1. Li2Ta5Ru3Ir3Al2Sn3 (Imm2): r2SCAN meta-GGA modulus of rigidity (G) 100 GPa, Young's modulus (Y) 256 GPa
2. LuNiGe (Pnma): r2SCAN meta-GGA modulus of rigidity (G) 69 GPa, Young's modulus (Y) 176 GPa
3. Ti2MoReRh2C3 (R3m): r2SCAN meta-GGA modulus of rigidity (G) 138 GPa, Young's modulus (Y) 355 GPa
4. IrSnAs (Pmn2_1): r²SCAN+rVV10 calculated electronic band gap 0.00 eV
5. HfTi2O6 (Pnma): HSE06 hybrid DFT electronic dielectric constant 5.32, minimum optical phonon frequency at q = 0 81 cm^-1, top of the phonon spectrum at Γ with the LO–TO correction applied 878 cm^-1
6. Mn3Ir5 (Cmmm), (221) surface: r2SCAN meta-GGA (remark: on (221), O next to Mn, H to Ir) ΔE‡_diss(H2O*, r²SCAN) 0.58 eV, H2O dissociation barrier starting from the gas-phase molecule at the r2SCAN level 0.09 eV, transition-state energy ETS for dissociative adsorption of H2O (r²SCAN) 0.09 eV
7. Sr7Bi2S10 (C2): r²SCAN+rVV10 atomic volume 27.9 Å³ per atom
8. Ag2SiTe3 (Imm2): r²SCAN+rVV10 net spin moment 0.00 Bohr magnetons per atom
9. alpha-Fe6Ga5(021) surface: r2SCAN meta-GGA specific surface energy 1.75 J/m^2
10. Li2CaBeAl2N4 (Pc): HSEsol calculated electronic band gap 4.12 eV
11. Ba7Ge2S6 (Imm2): r2SCAN meta-GGA ΔEf -1.99 eV per atom
12. SnGe6 (R-3), (3-1-21) surface: r²SCAN+rVV10 specific surface energy 1.14 J/m^2
13. orthorhombic YF3 (Pnma): HSE06 hybrid DFT calculated electronic band gap 10.32 eV
14. In2SiF6 (Fm-3m): HSE06 hybrid DFT calculated electronic band gap 4.69 eV
15. GeTe3O8 (Ia-3): HSE06 hybrid DFT calculated minimum direct band gap 4.75 eV, D_calc 5.87 g/cm³, E_compound − E_competing phases 44 meV per atom
16. LaCu3Se3 (Pnma): HSE06+D3 calculated minimum direct band gap 1.60 eV, calculated band gap in the presence of spin-orbit coupling 1.43 eV, D_calc 7.14 g/cm³, E_compound − E_competing phases -3 meV per atom
17. Mg4Fe7V(SO4)8F8 (P-1): r²SCAN+U calculated electronic band gap 1.74 eV
18. La3GaO6 (Cmc2_1): HSE06 hybrid DFT calculated minimum direct band gap 5.65 eV, D_calc 6.15 g/cm³, E_compound − E_competing phases 2 meV per atom
19. SrZnSbF (P4/nmm): r²SCAN+rVV10 calculated electronic band gap 0.16 eV
20. MnNi3Pt4 (I4/mmm): r2SCAN meta-GGA K0 219 GPa
21. K3SbO (P-1): r²SCAN+rVV10 atomic volume 29.8 Å³ per atom
22. Ba3PbZrO7(110) surface (I4mm): r2SCAN meta-GGA specific surface energy 0.98 J/m^2
23. ThPa3NbV4Si3O28 (P1): r²SCAN+U net spin moment 0.00 Bohr magnetons per atom
24. Ti8VB18 (P6/mmm): r2SCAN meta-GGA ΔEf -1.07 eV per atom
25. Sr4Ga6O12(O2) (R3): r2SCAN meta-GGA hole self-trapping energy 1.59 eV, position of the hole polaron level relative to the valence band edge 3.17 eV
26. MgZnO2 (Pmc2_1): HSE06 hybrid DFT ΔEf -2.13 eV per atom
27. KBa6TaSi6F42(41-50) surface (R-3): r2SCAN meta-GGA specific surface energy 0.28 J/m^2
28. CsAgI2 (Pcca): r²SCAN+rVV10 D_calc 4.90 g/cm³, E_coh per atom 2.75 eV per atom
29. MgNiSiO4 (Pnma): r²SCAN+U modulus of rigidity (G) 79 GPa, Young's modulus (Y) 201 GPa
30. zinc-blende CuBr: r2SCAN meta-GGA atomic volume 22.5 Å³ per atom; vs observed: volume = 23.09 Å³/atom (diffraction)
31. Zr35TaReAl17C18 (P3m1): r2SCAN meta-GGA D_calc 5.69 g/cm³, E_compound − E_competing phases 82 meV per atom, E_coh per atom 6.44 eV per atom, D(EF) 0.39 per eV per atom
32. LiThCu4(211) surface (F-43m): r2SCAN meta-GGA specific surface energy 1.44 J/m^2